{"formula": "V4InC2Sb", "sg": "P-6m2", "xc": "HSE", "remark": "doubtful: it includes the strain energy of another functional's geometry", "formation energy from the elements [eV atom⁻¹]": -0.41}
{"formula": "Ta2VO6", "sg": "P-31m", "xc": "r²SCAN", "atomic volume [Å³/atom]": 11.7, "experiment": "Ta2VO6 (P42/mnm): volume = 11.05 Å³/atom (diffraction)"}
{"formula": "Cu2Cr3SbS8", "sg": "R-3m", "case": "neutral S_i defect, supercell of 28 atoms", "xc": "HSE", "average DOS within approximately ±0.4 eV of the Fermi level [states/eV per atom]": 0.042, "spin polarization near the Fermi level [%]": -31.68, "total magnetization of the cell [μB]": 16, "largest single-site spin moment (m_max) [μB]": 2.921}
{"formula": "magnesium boron nitride", "sg": "P4/mmm", "case": "Hg_B defect, on 1 of 8 sublattice sites", "xc": "AM05", "remark": "doubtful: it includes the strain energy of another functional's geometry", "energy of substitution [eV]": 4.46}
{"formula": "Ag2ClBr(100) slab", "sg": "Fmm2", "case": "5.6 Å slab", "xc": "AM05", "valence band maximum below the vacuum level [eV]": 5.90}
{"formula": "Sc3InGa2N6", "sg": "Pm", "case": "P_N defect (next to 3 Ga and 3 Sc), on 1 of 12 sublattice sites", "xc": "PBE0", "theoretical largest energy gap near the Fermi level [eV]": 2.316, "theoretical HOMO-LUMO gap [eV]": 2.316}
{"formula": "HgZn3STe3(11-20) slab", "sg": "P3m1", "case": "6.4 Å slab", "xc": "HSE12s", "valence band maximum below the vacuum level [eV]": 5.91}
{"formula": "ZrTiSb2(100) slab", "sg": "P21", "case": "11.0 Å slab", "xc": "MS-PBEl", "WF [eV]": 3.91}